Simulation summary

TaAg$_3$SSe$_3$ [R3m, #160], lead incorporated on the silver sublattice, substituted fraction x = 1/12 by r²SCAN → net magnetic moment of the simulation cell (spin only) 1 μB, highest spin magnetic moment among all atomic sites 0.220 μB
Rb2PoCl6 [I4/m] by LDA → CBM effective mass 0.77 m₀
BaCu6As2 [P4/mmm], Ge substituting for As, 1 in 8 by rev-vdW-DF2 (remark: doubtful: it includes the strain energy of another functional's geometry) → energy of substitution 0.6 eV
Co$_2$Fe$_6$N, slab cut parallel to the (101) plane, ≈8-Å-thick layer with the outermost Co substituted by Ni, indices in the ordered crystal's lattice basis by HSE → work function 4.7 eV
Mo$_5$Ta$_3$ [I4mm, #107] by MGGAC → mean density of states in a window of roughly ±0.4 eV centred on E$_F$ 0.518 states/eV per atom
MoRb₂O₂S₂ (001) [C2/c], 8.4 Å film by LDA → theoretical direct band gap 2.557 eV
Zn$_6$Ir$_3$Mg$_2$ [C2/m, #12], neutral iridium vacancy (next to 1 Ir, 3 Mg and 8 Zn), 33-atom supercell by LDA → mean density of states in a window of roughly ±0.4 eV centred on E$_F$ 0.378 states/eV per atom
Al$_2$Hf$_3$, slab cut parallel to the (100) plane, approx. thickness 11 Å, Sn instead of the outermost Al by HSE → work function 4.0 eV
MgCd4O5 [I4/mmm], (110) surface, 9.3 Å film by GGA-PBEsol → electron affinity (EA) 4.7 eV
A15 V3Au [Pm-3n] by r²SCAN → mean density of states in a window of roughly ±0.4 eV centred on E$_F$ 1.332 states/eV per atom
TiCl2 [R3m], sheet, 3 layers by HSE06+D3(BJ) → CBM effective mass 1.24 m₀
NbTaAl$_2$O$_8$ [Cm, #8], nitrogen incorporated on the oxygen sublattice (site 8 of 8), N doping level: 12.5% by LAK → net magnetic moment of the simulation cell (spin only) 1 μB, highest spin magnetic moment among all atomic sites 0.551 μB
NbHfAlO$_6$ [P4$_2$nm, #102] by MACE-MPA-0 (machine-learned potential) (remark: without LO-TO splitting) → highest-frequency Γ mode without LO–TO splitting 778 cm^-1
1T-platinum(IV) selenide, iridium incorporated on the platinum sublattice, substituted fraction x = 1/18 by HSE → mean density of states in a window of roughly ±0.4 eV centred on E$_F$ 0.087 states/eV per atom
PtBaN [P4$_2$/mmc, #131], neutral oxygen at an interstitial site, supercell size: 24 atoms, reference: pure elements by MACE-MPA-0 (machine-learned potential) → ΔE$_f$ -1.9 eV
Ba2Au2SnAs [P-6m2], neutral Au vacancy (next to 3 As), 24-atom cell, from the pure elements by r2SCAN+SOC (remark: doubtful: it includes the strain energy of another functional's geometry) → ΔE$_f$ 0.9 eV
MnFr$_2$Cl$_4$ [I4/mmm, #139] by GGA-PBEsol → theoretical widest band gap in the vicinity of the Fermi level 2.249 eV, theoretical HOMO-LUMO energy gap ΔE$_{HL}$ 2.249 eV
W4STe7 [P3m1], neutral Te vacancy (site 7 of 7), 36-atom cell by r2SCAN+rVV10 → avg. 1NN radial relaxation around the defect (+ outward, − inward) -0.237 Å, max. displacement of host atoms 0.271 Å
Bi$_2$Ni$_2$ZrMg [I$\bar{4}$2d, #122], (110)-oriented surface, film 4.4 angstroms in thickness by HSE12s → ionization potential 4.1 eV
Sc$_2$SbSe [P$\bar{6}$m2, #187], (11$\bar{2}$0)-oriented surface, film 7.9 angstroms in thickness by HSE → theoretical E$_g$ 0.0 eV
HgCu$_2$SiS$_2$Se$_2$ [C2, #5] by HSE → theoretical widest band gap in the vicinity of the Fermi level 1.290 eV, theoretical HOMO-LUMO energy gap ΔE$_{HL}$ 1.290 eV
VNb$_3$Te$_8$ [R$\bar{3}$m, #166], nanosheet, 1-layer by r2SCAN+D3(BJ) (remark: not the ground state) → cleaving energy 0.4 J/m^2
Al$_2$InBN$_4$ [P$\bar{4}$2m, #111], neutral aluminum vacancy, supercell size: 64 atoms, reference: pure elements by HSE (remark: doubtful: it includes the strain energy of another functional's geometry) → ΔE$_f$ 7.6 eV
CdBaOSe [P6$_3$mc, #186], indium incorporated on the cadmium sublattice, substituted fraction x = 1/8 by HSE (remark: doubtful: it includes the strain energy of another functional's geometry) → energy of substitution 0.9 eV
InSeF [C2/m, #12] by PET-MAD-S 1.6+D3(BJ) (machine-learned potential) → compression modulus 28 GPa
ScZrIrAg [F-43m] by r²SCAN → ΔH$_f$ -0.6 eV per atom
Rb2CdF2Cl2 [I4/mmm], (100) surface, 11.4 Å film by HSE → ionization potential 7.0 eV
Ba3ZrRu2O9 [P63/mmc] by r2SCAN+D3(BJ)-ATM → ΔH$_f$ -2.6 eV per atom
omega-Ta [P6/mmm] by r²SCAN → volume per atom 18 Å^3/atom [measured: Ta (P-421m): volume 18.34 Å³/atom (diffraction)]
AlIn$_4$P$_2$Sb$_3$ [Cm, #8], (010)-oriented surface, film 6.5 angstroms in thickness by HISS → theoretical E$_g$ 1.0 eV
AgCu2Al [Pmmn], (100) surface, 6.4 Å film by r²SCAN → work function 4.8 eV
Pb$_4$SeTe$_3$ [Cmmm, #65] by SevenNet-0 (machine-learned potential) → Hill-averaged shear modulus G$_H$ 20.22 GPa, Hill Young's modulus E$_H$ 51.58 GPa, Poisson's ratio (Voigt–Reuss–Hill average) 0.275, polycrystalline P-wave velocity 2.881 km s⁻¹, transverse sound velocity v$_t$ of the polycrystalline aggregate 1.604 km s⁻¹, elastic Debye temperature θ$_D$ 164.0 K